We ran MACE-MPA-0 (machine-learned potential) on trigonal Ta₂Se₃Te in P3m1 (remark: doubtful: it includes the strain energy of another functional's geometry) and found that its ΔHf is -0.67 eV atom⁻¹.
When InHgH2O2 in C2 is calculated with AM05, the N(E) within ~0.2 eV of EF is 0.167 states/eV per atom.
When HfNBr in Pmmn (at 4 GPa) is calculated with PBE+D3(BJ) (remark: without LO-TO splitting), the maximum zone-center phonon frequency (no LO-TO splitting) is 704 cm^-1.
We ran rSCAN on GaAl3N4 in Pmm2 and found that its theoretical lowest direct bandgap is 3.125 eV. In experiments on Al0.75Ga0.25N (alloy, wurtzite, P63mc), the band gap is 5.25 eV (film, 300 K, deep-UV photoluminescence).
We ran r2SCAN+rVV10 on monoclinic CoPt₃GeSi₃ in Pm (ε_biax = +2% in the (010) plane, all other strains zero) and found that its N(E) within ~0.2 eV of EF is 0.285 states/eV per atom, its E(ε) − E(0) is 14.90 meV atom⁻¹ and its mean in-plane normal stress in the tension-positive convention is 7.957 GPa.
We ran PBE on monoclinic Cs₂Ni₂Cl₃I₃ in Cm ([001] axis strained by +1%, remaining dimensions unchanged) and found that its average distance from each atom to its closest neighbor is 2.780 angstrom, its shortest I–X distance (X in the first shell) is 2.757 angstrom and its longest I–X distance (X = first-shell neighbor) is 2.777 angstrom.
We ran r2SCAN on orthorhombic Si₃GeO₈ in Pmmm (uniaxial strain ε = +1.5% along [100]) and found that its cell parameter a is 2.765 angstrom, its b lattice parameter is 5.960 angstrom, its unit-cell edge length c is 5.992 angstrom, its mass per unit volume is 4.791 g/cm3, its average distance from each atom to its closest neighbor is 1.790 angstrom and its shortest O–X distance (X in the first shell) is 1.760 angstrom.
We ran PBE+D3 on tetragonal ZnSnO₂ in P4mm (remark: doubtful: the cell is unstable against strain in DFT) and found that its C44 is 0.31 GPa and its Poisson's ratio νH in the Hill approximation is 0.385.
We ran HSE06@PBE on Al2PAs in P3m1 and found that its theoretical lowest direct bandgap is 2.604 eV.
We ran PBE on Li2NbBiO6 in R-3 (+1.5% biaxial strain in the (0001) plane) and found that its low-frequency dielectric constant is 55.3.
We ran r2SCAN on SnPbSe2 in R-3m (remark: without LO-TO splitting) and found that its maximum zone-center phonon frequency (no LO-TO splitting) is 142 cm^-1.
We ran HSE06 on a free-standing 2D crystal of ZrTi₃S₈ and found that its theoretical energy band gap is 0.98 eV.